DFT results

Compound & Symmetry & Functional & Volume [Å³ per atom] & experimental value \\
\hline
thallium cobalt trichloride & P6₃/mmc, no. 194 & r²SCAN+U & 24.8 & - \\
RbY₂H₆ & I4/mmm, no. 139 & PBE & 14.5 & - \\
Cs2HgZnF6 & Fm-3m & HSEsol & 16.4 & - \\
MoTeS & P2₁/m, no. 11 & r²SCAN+D4 & 22.6 & - \\
BaAuGe₃ & I4mm, no. 107 & PBE & 23.3 & - \\
Rb2CuAuCl6 & C2/m & HSEsol & 29.2 & - \\
SrTiSi2O7 & Cmcm & r2SCAN & 12.5 & - \\
KB₂PO₆ & Cc, no. 9 & r2SCAN & 10.7 & - \\
La₃Te₂I₂ & R3̄m, no. 166 & r²SCAN+rVV10 & 37.2 & - \\
titanium difluoride & Fm3̄m, no. 225 & PBE & 11.6 & volume 11.42 Å³/atom (diffraction) \\
NiU₃O₁₀ & P1̄, no. 2 & r²SCAN+U & 14.4 & - \\
Li₂SrMgF₆ & R3, no. 146 & HSE06 & 11.8 & - \\
molybdenum(III) oxide & R3̄c, no. 167 & r²SCAN+U & 12.0 & - \\
LuAuTe2 & C2/m & r²SCAN+rVV10 & 34.3 & - \\
lithium perchlorate & R3̄, no. 148 & r²SCAN+rVV10 & 14.0 & LiClO4 (Pnma): volume 11.91 Å³/atom (173 K, diffraction) \\
SiONH & P3₂, no. 145 & HSE06 & 10.5 & - \\
Lu₂CSe & P6₃/mmc, no. 194 & r²SCAN+rVV10 & 18.4 & - \\
Mo2IrB2 & Pnnm & PBE & 11.3 & volume 11.20 Å³/atom (diffraction) \\
V₄TeS₈Br₄ & Pmmn, no. 59 & r²SCAN+rVV10 & 25.9 & - \\
Ce3N4 & R-3m & r2SCAN & 15.3 & - \\
YCoBN & P4/nmm, no. 129 & PBE & 11.3 & - \\
Na₃Ni₄O₈ & P1, no. 1 & r²SCAN+U & 10.2 & - \\
Eu₂BrClF₂ & P2₁/m, no. 11 & r2SCAN & 21.0 & - \\
BiSI & Pnma & PBE & 35.1 & volume 29.62 Å³/atom (diffraction) \\